DFT results

Q: What does r²SCAN+U+rVV10 give for TlV2Br6 (space group C2/m, #12)?
A: The volume is 30 Å^3/atom.

Q: What does r²SCAN+rVV10 give for Zn2InBi2 (space group I4/mmm, #139)?
A: The volume is 26 Å^3/atom.

Task: estimate the r²SCAN+rVV10 result for AlNS2Cl4 (space group Pnma, #62).
Answer: volume 25 Å^3/atom
In experiments on it, the volume is 27.51 Å³/atom (diffraction).

Q: What does r²SCAN give for FeRh2Al3 (space group P4/mmm)?
A: The volume is 13 Å^3/atom.

Q: What does r²SCAN+rVV10 give for BaGaAs (space group C2/m, #12)?
A: The volume is 28 Å^3/atom.

Task: estimate the r²SCAN result for MgZr2Se4 (space group P2/m).
Answer: volume 23 Å^3/atom

Q: What does r²SCAN give for Ba2PdPt3As4 (space group P-4m2, #115)?
A: The volume is 21 Å^3/atom.

Q: What does r²SCAN give for Li3TiF8 (space group Cmcm, #63)?
A: The volume is 11 Å^3/atom.